Calculated properties

Compound	Space group	System	experiment	Theory	Remark	Result
AlFe<sub>2</sub>Mn<sub>2</sub>	R-3m	-	-	LDA	-	total magnetic moment per atom 1.72 μB per atom
Ir<sub>2</sub>ZnZr	P4/mmm	biaxial ε<sub>∥</sub> = +1.5%, (110) plane	-	PET-OMat-S (machine-learned potential)	-	mean atomic volume 16.1 Å³/atom
Mo<sub>2</sub>N<sub>3</sub>TiZr<sub>6</sub>	C2/m	-	-	r2SCAN	-	density of states within about 0.4 eV of the Fermi energy 0.663 states/eV per atom; largest normal-mode wavenumber at the simulation cell's Brillouin-zone center 725.9 cm-1; mixing energy relative to MoZr<sub>2</sub>N and TiZr<sub>2</sub>N in the Immm structure -19.18 meV/atom
YCN2F	Cmcm	-	-	LDA	-	lowest ω<sub>opt</sub>(Γ) (< 0 if imaginary) 139.1 cm-1
Ag<sub>2</sub>AsCuS<sub>4</sub>	I-42m	-	-	PBEsol+D3+SOC	-	calculated bandgap energy 0.15 eV
Br<sub>4</sub>HgLi<sub>2</sub>	I-42m	under 1.5 GPa	-	PBEsol	-	static dielectric constant ε<sub>0</sub> 6.8
Fe<sub>4</sub>ScTi	F-43m	-	-	PBEsol	doubtful	lowest ω<sub>opt</sub>(Γ) (< 0 if imaginary) 191.6 cm-1
Pd<sub>3</sub>Ta	R-3m	-	-	AM05	-	density of states within about 0.4 eV of the Fermi energy 1.323 states/eV per atom
BiCs<sub>2</sub>LaTe<sub>4</sub>	P2/m	-	-	PET-OMat-S (machine-learned potential)	without LO-TO splitting	highest optical phonon frequency at Γ 130 cm-1
GeMg<sub>2</sub>Se<sub>6</sub>Sn	R3	-	-	r2SCAN	-	ρ 5.028 g/cm3; mean nearest-neighbour distance 2.605 Å; lattice constant a 6.700 Å; c 18.19 Å; mean distance between the selenium site and the 4 closest atoms 2.686 Å
BiNbO<sub>4</sub> (bismuth niobate)	Cmc2<sub>1</sub>	uniaxial strain ε = +0.75% along [010]	unstrained BiNbO4 (P-1): band gap 3.36 eV (powder, diffuse reflectance)	HSE06	-	calculated lowest direct bandgap 3.982 eV
MoMn2Al	Fm-3m	-	-	LDA (VWN)	-	total magnetic moment per atom 0.00 μB per atom
C<sub>2</sub>MoZr	P6<sub>3</sub>/mmc	-	-	r2SCAN+SOC	-	mean atomic volume 11.4 Å³/atom
Mg3V2O8	Cmce	-	-	r2SCAN+rVV10	-	mean atomic volume 10.9 Å³/atom
Ca<sub>2</sub>S<sub>3</sub>Sc	P-3m1	same cell size and shape as Ca<sub>2</sub>YS<sub>3</sub>	-	PBEsol+SOC	-	density of states within about 0.2 eV of the Fermi energy 0.316 states/eV per atom
Sb<sub>2</sub>Se<sub>5</sub>Sn	P1	(001) in-plane biaxial strain of -2.4%, no out-of-plane cell relaxation	-	HISS	-	calculated bandgap energy 2.29 eV
SrMgAl2	R3m	-	-	r2SCAN+D3(BJ)	-	density of states within about 0.2 eV of the Fermi energy 0.601 states/eV per atom; average Fermi velocity 4.854 10⁵ m/s
Au<sub>2</sub>ClCs<sub>3</sub>	Immm	-	-	MACE-MPA-0+D3(BJ) (machine-learned potential)	-	bulk elastic modulus 12 GPa
SrMg4Ge3	P4/mmm	-	-	PBEsol	-	mean atomic volume 22.3 Å³/atom
Ba<sub>3</sub>NbO<sub>9</sub>SrTa	P3m1	-	-	PBEsol	-	E<sub>form</sub> -3.03 eV/atom
chalcopyrite silver gallium telluride	-	-	bulk modulus 41.2 GPa (by x-ray diffraction under pressure, on a powder)	PET-OMAD-S (machine-learned potential)	-	bulk elastic modulus 46 GPa
CaH<sub>2</sub>Pt	R-3m	-	-	PBEsol	-	m<sub>h</sub>* (harmonic average over directions) 0.250 m₀; VRH shear modulus G 17.25 GPa; polycrystalline Young's modulus (Hill) 46.80 GPa; C11 77.29 GPa; C12 38.32 GPa
AlInLa<sub>2</sub>O<sub>6</sub>	R-3	-	-	SevenNet-0+D3(BJ) (machine-learned potential)	-	mean atomic volume 12.5 Å³/atom
TiHfW2N4	Pmm2	-	-	MACE-MPA-0 (machine-learned potential)	-	E<sub>form</sub> -0.83 eV/atom